First-principles data

compound & space group & case & method & remark & theoretical E$_{gap}$ [eV] & measured \\
\hline
monoclinic Pt$_{3}$Se$_{4}$Te$_{2}$ & Cm, No. 8 & at 4.5 GPa & vdW-DF2 & - & 0.00 & - \\
rock-salt BaO & Fm-3m & +4.5% shear strain between [001] and [110] & LDA & - & 1.75 & unstrained BaO (NaCl structure, Fm-3m): band gap = 3.98 eV (2 K, direct, at X) \\
orthorhombic AgCu$_{4}$NiSn$_{2}$ & Pmm2, No. 25 & -1% uniaxial strain along [010] & r²SCAN & - & 0.00 & - \\
tetragonal Mn$_{2}$NiMg$_{3}$ & P4/mmm, No. 123 & on the lattice of Mn2NiAl3 & PBEsol+DMFT & - & 0.00 & - \\
tetragonal BiOBr & P4/nmm & -4.5% biaxial strain in the (001) plane, other dimensions held & MN15 & - & 4.96 & unstrained BiOBr (P4/nmm): band gap = 2.8 eV \\
Mn3Fe3Pt2Ni2 & P4mm & at 6 GPa & HSE & - & 0.00 & - \\
rhombohedral Lu$_{2}$O$_{3}$ (lutetium(III) oxide) & R-3c, No. 167 & - & M06-SX & - & 5.87 & Lu2O3 (Ia-3): band gap = 5.5 eV \\
orthorhombic Li$_{2}$MgI$_{4}$ & Cmmm, No. 65 & - & HSE12 & - & 4.70 & - \\
monoclinic MgZn$_{2}$ & C2/c, No. 15 & +1% biaxial strain in the (001) plane & GGA-PBEsol & - & 0.00 & unstrained MgZn2 (P63/mmc): band gap = 0 eV (metallic, no gap) \\
tetragonal RbZn$_{4}$As$_{3}$ & P4/mmm, No. 123 & +1% biaxial strain in the (001) plane & LDA & - & 0.00 & unstrained RbZn4As3 (P4/mmm): band gap = 0.58 eV (polycrystal, Arrhenius fit of intrinsic resistivity above 595 K) \\
rhombohedral MgZnSSe & R3m, No. 160 & - & DSH & - & 3.46 & - \\
monoclinic LiSeAsO & Cm, No. 8 & - & LDA & - & 0.90 & - \\
V3Fe4 & I4/mmm & +1% biaxial strain in the (001) plane & GGA-PBEsol & doubtful & 0.00 & - \\
tetragonal Ti$_{2}$SiGeO$_{8}$ & I-4m2, No. 119 & - & TPSS & - & 2.71 & - \\
Ti2Cu3 & I4/mmm & +1% biaxial strain in the (001) plane & r²SCAN & - & 0.00 & - \\
tetragonal LiAgSc$_{2}$Se$_{4}$ & I-4, No. 82 & - & GGA-PBEsol & - & 1.76 & - \\